First-principles data

## tetragonal Ta2Pd9Ni (P4/mmm)
DFT-r2SCAN results
N(E) within ~0.4 eV of EF: 0.353 states/eV per atom
degree of spin polarisation around EF: -36.07 %
max. atomic spin moment ms: 1.174 μ_B

## trigonal HfNbCN (P3m1), (11-20) facet, 6.2 Å thick
DFT (LDA) results
N(E) within ~0.2 eV of EF: 0.591 states/eV per atom

## monoclinic Ag6Sn5 (C2/c), neutral missing Sn atom (site 3 of 3), Sn-rich limit, 44-atom supercell
PET-MAD-S 1.6 (machine-learned potential) results
formation energy E_f: 0.9 eV

## orthorhombic La2CN3Cl (Cmmm), neutral missing La atom (6-fold site), 28 atoms/cell
DFT-HSE06 results
calculated maximum gap around the Fermi energy: 1.575 eV
calculated HOMO-LUMO gap: 1.575 eV
net spin magnetization integrated over the cell: 1 μ_B
max. atomic spin moment ms: 0.189 μ_B

## tetragonal Au3Ag5 (I-4m2), (100) facet, 10.2 Å thick
DFT-r2SCAN results
N(E) within ~0.2 eV of EF: 0.252 states/eV per atom

## TaRu3Si2 (P4/mmm), neutral Ta-on-Ru antisite (14-fold site), 24-atom cell
HISS results
N(E) within ~0.4 eV of EF: 0.445 states/eV per atom

## rhombohedral Pb7S6Te (R-3m)
DFT-PBEsol results
formation energy per atom: -0.5 eV atom⁻¹

## hexagonal TiSiO4 (P63mc), neutral missing Ti atom, pure-element reservoirs, 36-atom supercell
mBEEF results
remark: doubtful: it includes the strain energy of another functional's geometry
formation energy E_f: 17.4 eV

## orthorhombic Sc3NiC4 (Immm), Ti substituting for Sc (8-fold site), 1 of 12 replaced
HSE12s results
N(E) within ~0.4 eV of EF: 0.186 states/eV per atom

## monoclinic AgCdInSe3 (Cm), (010) facet, 6.4 Å thick
MACE-MPA-0+D3(BJ) (machine-learned potential) results
γ_surf: 0.5 J/m2

## orthorhombic KZrF5 (Immm)
DFT-r2SCAN results
average volume per atom: 20 Å³ per atom
experiment: KZrF5 (P-1): volume = 13.64 Å³/atom (293 K, diffraction)

## hexagonal Y2ScGa3O9 (P63)
MACE-MPA-0 (machine-learned potential) results
formation energy per atom: -2.9 eV atom⁻¹

## MgZn3Mo4O16 (C2)
DFT-r2SCAN results
remark: doubtful: two programs disagree under PBEsol
mh* (harmonic average over directions): 2.341 mₑ

## orthorhombic ordered Cd0.5Zn0.5O (Pna21)
DFT-r2SCAN results
lattice constant a: 5.895 Å
cell length b: 6.891 Å
lattice constant c: 5.452 Å

## monoclinic Sn5Se5S (C2/m), (100) facet, 6.1 Å thick
DFT (LDA) results
calculated VBM–CBM gap: 0.0 eV

## monoclinic NaTi5Se8 (C2/m), neutral interstitial Se, 28 atoms/cell
DFT-r2SCAN results
largest displacement of a host atom: 0.833 Å

## Mg2MnCl6, sheet
HISS results
IP: 8.6 eV

## orthorhombic BaTiO3, As substituting for Ti, 1 of 6 replaced
DFT-PBEsol results
remark: doubtful
net spin magnetization integrated over the cell: 0.333 μ_B
max. atomic spin moment ms: 0.060 μ_B

## tetragonal Fe5Al4Si (P4/mmm), neutral missing Si atom, 40 atoms/cell
DFT-r2SCAN results
N(E) within ~0.4 eV of EF: 0.843 states/eV per atom
degree of spin polarisation around EF: -58.43 %
net spin magnetization integrated over the cell: 18.94 μ_B
max. atomic spin moment ms: 1.491 μ_B

## trigonal ordered Cd0.5Zn0.5S0.625Te0.375 (P3m1), neutral missing Te atom (next to 4 Zn), 48 atoms/cell
DFT-PBEsol results
remark: doubtful
net spin magnetization integrated over the cell: 0.144 μ_B
max. atomic spin moment ms: 0.026 μ_B

## orthorhombic ordered Ga0.875Al0.125As (Fmm2), Si substituting for Ga (site 2 of 3), 1 of 14 replaced
BEEF-vdW results
remark: doubtful: it includes the strain energy of another functional's geometry
substitution energy E_sub: 1.2 eV

## orthorhombic Zr4Co (Ibam)
N12 results
remark: doubtful: it includes the strain energy of another functional's geometry
formation energy per atom: -0.1 eV atom⁻¹

## tetragonal Ca2Ir4ZnP3 (P-4m2), neutral Zn on the P site (5-fold site), 30 atoms/cell
HISS results
N(E) within ~0.4 eV of EF: 0.258 states/eV per atom

## trigonal CoCuIn3 (P3m1)
DFT-HSE06 results
calculated VBM–CBM gap: 0.0 eV